compound & space group & case & method & remark & result & measured \\
\hline
L10 NiCu & - & - & DFT (PBE) & doubtful & density of states within about 0.2 eV of the Fermi energy 1.189 states/eV per atom & - \\
Ti$_{2}$TaC$_{2}$N & P$\bar{3}$m1, #164 & - & DFT-LDA & - & density of states within about 0.2 eV of the Fermi energy 0.336 states/eV per atom & - \\
HfZrC2 & P4/mmm & on the lattice of HfTaC2 & DFT (PBE) & - & density of states within about 0.2 eV of the Fermi energy 0.134 states/eV per atom & - \\
Ru & - & - & r2SCAN meta-GGA & - & density of states within about 0.2 eV of the Fermi energy 0.743 states/eV per atom; mean magnitude of the group velocity on the Fermi surface 7.293 10⁵ m/s & - \\
HfNb2N3 & I4/mmm & on the lattice of HfZr2N3 & DFT (PBE) & - & density of states within about 0.2 eV of the Fermi energy 0.416 states/eV per atom & - \\
CaCuO$_{2}$ & P4/mmm, #123 & +2% equibiaxial strain in (100), other strain components zero & DFT (PBE) & - & density of states within about 0.2 eV of the Fermi energy 0.180 states/eV per atom; mean magnitude of the group velocity on the Fermi surface 6.599 10⁵ m/s; strain energy E$_{s}$ 7.725 meV atom⁻¹; average in-plane stress (σ$_{xx}$ + σ$_{yy}$)/2 (tensile > 0) 4.760 GPa & - \\
TaNbC & P3m1, #156 & at the lattice parameters of TaNbN & DFT (PBE) & - & density of states within about 0.2 eV of the Fermi energy 0.343 states/eV per atom; mean magnitude of the group velocity on the Fermi surface 3.518 10⁵ m/s & - \\
NiAs-type TiAs & P6$_{3}$/mmc, #194 & - & WC & - & density of states within about 0.2 eV of the Fermi energy 0.813 states/eV per atom; mean magnitude of the group velocity on the Fermi surface 2.961 10⁵ m/s & - \\
half-Heusler MgCuSb & - & - & r2SCAN meta-GGA & - & density of states within about 0.2 eV of the Fermi energy 0.098 states/eV per atom & - \\
VPdSi & P4/nmm, #129 & at the lattice parameters of TiPdSi & PW91 & - & density of states within about 0.2 eV of the Fermi energy 1.064 states/eV per atom & - \\
BaAlSi & P-6m2 & - & DFT (PBE) & - & density of states within about 0.2 eV of the Fermi energy 0.546 states/eV per atom; mean magnitude of the group velocity on the Fermi surface 4.411 10⁵ m/s & - \\
A15 V3Ge & Pm-3n & - & WC & - & density of states within about 0.2 eV of the Fermi energy 1.483 states/eV per atom & - \\
breithauptite (NiSb) & P63/mmc & - & DFT (PBEsol) & - & density of states within about 0.2 eV of the Fermi energy 0.503 states/eV per atom; mean magnitude of the group velocity on the Fermi surface 6.212 10⁵ m/s; Voigt–Reuss–Hill shear modulus 56.46 GPa; Young's modulus (Voigt–Reuss–Hill average) 147.8 GPa; elastic constant C$_{11}$ 196.0 GPa; elastic constant C$_{12}$ 105.5 GPa & - \\
δ-TiH$_{2}$ & Fm$\bar{3}$m, #225 & -1% (001) biaxial strain & AM05 & - & density of states within about 0.2 eV of the Fermi energy 0.523 states/eV per atom; mean magnitude of the group velocity on the Fermi surface 1.910 10⁵ m/s; directionally averaged bare plasma frequency 2.882 eV; basal-plane Drude plasma energy ħω_p 2.906 eV; ħω_p,c 2.833 eV; direction-averaged resistivity scaling figure of merit (ρ$_{0λ}$) 12.81 10⁻¹⁶ Ω m² & - \\
C15 ScAl$_{2}$ & Fd$\bar{3}$m, #227 & - & DFT (PBEsol) & - & density of states within about 0.2 eV of the Fermi energy 0.606 states/eV per atom; Voigt–Reuss–Hill shear modulus 73.60 GPa; Young's modulus (Voigt–Reuss–Hill average) 174.6 GPa; elastic constant C$_{11}$ 199.3 GPa; elastic constant C$_{12}$ 39.45 GPa; elastic constant C$_{44}$ 69.65 GPa & - \\
C54 TiSi$_{2}$ & - & uniaxial [010] strain of +1.5% & DFT (PBEsol) & - & density of states within about 0.2 eV of the Fermi energy 0.368 states/eV per atom; directionally averaged bare plasma frequency 5.138 eV; direction-averaged resistivity scaling figure of merit (ρ$_{0λ}$) 12.12 10⁻¹⁶ Ω m²; strain energy E$_{s}$ 3.113 meV atom⁻¹; σ (uniaxial, tension positive) 4.681 GPa & unstrained TiSi2 (Fddd): plasma energy = 4.2 eV (Drude fit to optical constants) \\
AlPN$_{2}$ & P$\bar{4}$m2, #115 & - & revTPSS & - & density of states within about 0.2 eV of the Fermi energy 0.216 states/eV per atom & - \\
WTiN & R3m, #160 & - & WC & - & density of states within about 0.2 eV of the Fermi energy 0.553 states/eV per atom; mean magnitude of the group velocity on the Fermi surface 4.052 10⁵ m/s & - \\
antiperovskite Sc$_{3}$InC & - & - & DFT (PBEsol) & doubtful & density of states within about 0.2 eV of the Fermi energy 0.154 states/eV per atom & - \\
LaPb$_{3}$ & Pm$\bar{3}$m, #221 & at a pressure of 8 GPa & DFT (PBE) & - & density of states within about 0.2 eV of the Fermi energy 0.639 states/eV per atom & - \\
YMgGe & P6$_{3}$/mmc, #194 & - & DFT (PBEsol) & - & density of states within about 0.2 eV of the Fermi energy 0.464 states/eV per atom; Voigt–Reuss–Hill shear modulus 46.56 GPa; Young's modulus (Voigt–Reuss–Hill average) 114.0 GPa; Hill-averaged Poisson ratio 0.225; speed of sound (longitudinal, polycrystalline) 5.171 km s⁻¹; polycrystalline shear wave velocity 3.082 km s⁻¹ & - \\
TiTaW$_{2}$ & P4mm, #99 & - & DFT (PBEsol) & - & density of states within about 0.2 eV of the Fermi energy 1.139 states/eV per atom; mean magnitude of the group velocity on the Fermi surface 4.357 10⁵ m/s; Voigt–Reuss–Hill shear modulus 75.34 GPa; Young's modulus (Voigt–Reuss–Hill average) 202.9 GPa; elastic constant C$_{11}$ 340.6 GPa; elastic constant C$_{12}$ 178.1 GPa & - \\
cubic NbC & - & +1.6% equibiaxial strain in (111), other strain components zero & AM05 & - & density of states within about 0.2 eV of the Fermi energy 0.378 states/eV per atom; mean magnitude of the group velocity on the Fermi surface 7.821 10⁵ m/s; directionally averaged bare plasma frequency 7.328 eV; basal-plane Drude plasma energy ħω_p 7.277 eV; ħω_p,c 7.427 eV; direction-averaged resistivity scaling figure of merit (ρ$_{0λ}$) 7.270 10⁻¹⁶ Ω m² & - \\
rock-salt TiN & Fm-3m & at 1.5 GPa & DFT (PBE) & - & density of states within about 0.2 eV of the Fermi energy 0.424 states/eV per atom; mean magnitude of the group velocity on the Fermi surface 7.024 10⁵ m/s & - \\